First-principles data

compound, space group, method, remark, volume [Å3/atom], expt.
cubic hafnium(IV) nitride, -, rev-vdW-DF2, -, 11, volume = 10.75 Å³/atom (diffraction)
tungsten oxytrichloride (WOCl₃), "P4₂/mnm, No. 136", rev-vdW-DF2, has imaginary modes, 22, -
β-diniobium nitride, "P3̄1m, No. 162", rev-vdW-DF2, -, 13, -
molybdenum pentafluoride (MoF₅), "C2/m, No. 12", rev-vdW-DF2, has imaginary modes; open d shells are described poorly without a U, 15, volume = 14.65 Å³/atom (diffraction)